Computed values

Calculations on ThAlCN (P4/nmm, No. 129) with r2SCAN+rVV10 yield a ΔE_f of -0.87 eV/atom.
With r2SCAN+D4, we obtain for scandium telluride (ScTe₂) (P3̄m1, No. 164) a ΔE_f of -1.04 eV/atom.
Calculations on Pb₂GeClF₅ (Cm, No. 8) with HSE06+D3 yield a ΔE_f of -2.12 eV/atom.
With r2SCAN meta-GGA, we obtain for CsCdPO4 (P63) a ΔE_f of -2.18 eV/atom.
Calculations on LuPt2Si2 (C2/m) with GGA-PBEsol yield a ΔE_f of -1.03 eV/atom.
Calculations on barium silicide (Ba₂Si) (Cmcm, No. 63) with GGA-PBE yield a ΔE_f of -0.24 eV/atom. When Ba2Si (Pnma) is measured, the formation enthalpy is -0.371 eV/atom (powder, Knudsen effusion vapour pressures).
With r2SCAN+rVV10, we obtain for GeIrS (Pca21) a ΔE_f of -0.37 eV/atom.
With GGA-PBEsol, we obtain for Li₂SiO₃ (C222₁, No. 20) a ΔE_f of -2.56 eV/atom. When Li2SiO3 (amorphous) is measured, the formation enthalpy is -376.7 kcal/mol (298 K, glass).
Calculations on monoclinic GaAlO₃ with r2SCAN+rVV10 yield a ΔE_f of -2.75 eV/atom.
Calculations on samarium ruthenium boride (SmRu₂B₂) (Fddd, No. 70) with r2SCAN meta-GGA yield a ΔE_f of -0.61 eV/atom.
Calculations on Zr6Au2O (I4/mmm) with r2SCAN meta-GGA yield a ΔE_f of -0.96 eV/atom.
With r2SCAN+rVV10, we obtain for Mg(OH)I (Pnma, No. 62) a ΔE_f of -1.65 eV/atom.